{"formula": "berndtite (SnS₂)", "sg": "#164", "xc": "PBE+D3(BJ)", "lowest optical-branch frequency at the BZ center (negative for an imaginary mode) [cm-1]": 200.0, "direction-averaged optical dielectric constant": 8.060, "measured": "electronic permittivity = 5.7 (along c)"}